DFT results

compound; symmetry; case; functional; volume [Å3/atom]; experiment
A15 Fe; Pm-3n; -; PET-OMat-S (machine-learned potential); 11.6; Fe (Im-3m): volume 11.77 Å³/atom (300 K, diffraction)
F; R-3m; under 6 GPa pressure; BLYP+D3; 11.3; -